DFT results

According to OFR2, W [Im-3m] has a V/N of 15.8 A^3/atom. In the lab, it shows a volume of 15.85 Å³/atom (diffraction).